DFT results

Sc3AlN4 (I4/mmm), at 5 GPa by LDA → calculated Eg (direct) 0.225 eV
Mg2CuGaSe4 (I-42m) by PBEsol → bulk modulus K 58 GPa
KMgSb (P4/nmm) by PET-OMat-S+D3(BJ) (machine-learned potential) → cell volume per atom 30.7 A^3/atom; vs lab value: volume = 31.65 Å³/atom (diffraction)
CdGe4Te5 (I4/mmm) by HSE06 → enthalpy of formation -0.10 eV per atom